Calculated properties

## GaB₅N₃P₃ in Amm2
DFT (LDA) results
remark: doubtful: it includes the strain energy of another functional's geometry
E_form: -0.13 eV per atom

## R8 Ge
Tersoff (force field) results
relative energy ΔE vs. the lonsdaleite-type polymorph: 387.1 meV per atom

## In₃AlP₄ in Cm
SCAN results
remark: doubtful: it includes the strain energy of another functional's geometry
E_form: -0.41 eV per atom

## anatase-type ZrO₂ in I4₁/amd
revTPSS results
mean atomic volume: 14.5 Å³/atom
experimental value: ZrO2 (P21/c): volume 11.74 Å³/atom (diffraction)

## LiCNS in P6₃mc
DFT (LDA) results
hole conductivity effective mass (directional harmonic mean): 1.407 m_e

## Mg2GeSiN4 in Pc, -1% uniaxial strain along [100]
HSE06@PBE results
calculated min. direct gap: 5.154 eV

## AlNi₆Co in P4/mmm
DFT-PBE results
mass density: 8.166 g/cm^3
mean nearest-neighbour (NN) spacing: 2.486 angstrom
lattice constant a: 3.539 angstrom
c: 7.111 angstrom
average Co-site bond length (12 nearest neighbors): 2.488 angstrom

## AgAs₂ in Pnnm
DFT-PBE results
E_form: 0.15 eV per atom

## GeSi3O8 in C2
DFT-PBEsol results
hole conductivity effective mass (directional harmonic mean): 2.408 m_e

## VAgK₂Se₄ in Fddd, (001)-plane biaxial strain: -3%
SevenNet-0 (machine-learned potential) results
mean atomic volume: 29.6 Å³/atom
experimental value: unstrained VAgK2Se4 (Fddd): volume 28.67 Å³/atom (diffraction)

## B1 SnC
DFT (r2SCAN) results
remark: doubtful: it includes the strain energy of another functional's geometry
E_form: 1.22 eV per atom

## Au₆AgRbS₄ in Cm, -1% axial strain in the [010] direction
DFT-PBE results
calculated band-gap energy: 1.01 eV

## Cs in Im-3m
PET-OMAD-S (machine-learned potential) results
mean atomic volume: 104.5 Å³/atom
experimental value: volume 111.66 Å³/atom (78 K, diffraction)

## VS₂, atomically thin sheet
DFT-PBE results
mean nearest-neighbour (NN) spacing: 2.360 angstrom
vertical distance between the top and bottom atoms: 2.942 angstrom
average S-site bond length (3 nearest neighbors): 2.360 angstrom

## GaLiGe in P6₃mc, (0001)-plane biaxial strain: -1%
DFT-PBE results
calculated band-gap energy: 0.00 eV

## zinc blende SiSn
DFT-PBEsol results
G_VRH: 38.10 GPa
polycrystalline Young's modulus (Hill): 94.71 GPa
energy per atom referenced to the R3̄m structure: -84.28 meV per atom
ν_VRH: 0.243
Vickers hardness predicted by an empirical model: 5.753 GPa

## C16 Zr2Ni in I4/mcm, -4.5% uniaxial strain along [100], other dimensions held
DFT (LDA) results
density of states within about 0.2 eV of the Fermi energy: 1.011 states/eV per atom

## rock salt PbTe, [001] axis strained by +1.5%, remaining dimensions unchanged
GFN1-xTB (tight binding) results
strain energy per atom: 6.476 meV per atom
uniaxial tensile stress (negative in compression): 4.441 GPa

## Cu₃In₃Sb₂ in Pmm2
PET-OMat-S (machine-learned potential) results
mean atomic volume: 22.2 Å³/atom

## wurtzite AlN in P6₃mc
PET-OMAD-S+D3(BJ) (machine-learned potential) results
mean atomic volume: 10.3 Å³/atom
experimental value: volume 10.43 Å³/atom (diffraction)

## PbSiC2 in P63mc
B3LYP results
calculated band-gap energy: 2.16 eV

## Cd3Cu3P4 in P-42m, at 4 GPa
DFT-PBE results
remark: doubtful
density of states within about 0.2 eV of the Fermi energy: 0.496 states/eV per atom

## MoWO₄ in P4̄2₁m
DFT-PBEsol results
mean atomic volume: 11.0 Å³/atom

## trigonal Te, [11̄00] axis strained by +3%, remaining dimensions unchanged
SevenNet-l3i5+D3(BJ) (machine-learned potential) results
remark: without LO-TO splitting
highest Γ-point phonon frequency: 106 cm^-1
experimental value: unstrained Te (crystalline tellurium (helical chains), P3121): highest zone-centre phonon 144 cm⁻¹ (Raman spectroscopy)

## NiAs-type CrAs in P6₃/mmc
DFT-PBEsol results
net spin moment: 1.14 μ_B/atom
experimental value: CrAs (zincblende, F-43m): saturation moment per atom 1.5 μB (film, 300 K, epitaxial on GaAs(001), field in plane, SQUID magnetometry)

## wurtzite InSb
AM05 results
lowest zone-centre optic mode frequency (negative when imaginary): 31.20 cm^-1

## Y3GaP4 in Pm-3m, on the lattice of Y3InP4
DFT (LDA) results
remark: doubtful
density of states within about 0.2 eV of the Fermi energy: 0.315 states/eV per atom

## Zn₃CdSeTe₃ in P3m1, pressurized to 1.5 GPa
MACE-MPA-0 (machine-learned potential) results
mean atomic volume: 29.1 Å³/atom

## Ta₂SnBa₃O₉ in P6₃/mmc
MACE-MPA-0 (machine-learned potential) results
lowest zone-centre optic mode frequency (negative when imaginary): -119.7 cm^-1

## Cd2SSe in R-3m
DFT-PBEsol results
mean atomic volume: 21.0 Å³/atom

## PdPtSi₂ in Pmc2₁, ε_biax = -3% in the (001) plane, all other strains zero
DFT-PBE results
remark: doubtful: the k-mesh, or the interpolation on it, may be too coarse
density of states within about 0.2 eV of the Fermi energy: 0.245 states/eV per atom

## SnSSe in Cm, +1.2% biaxial strain in the (100) plane
PET-OMAD-S+D3(BJ) (machine-learned potential) results
mean atomic volume: 22.6 Å³/atom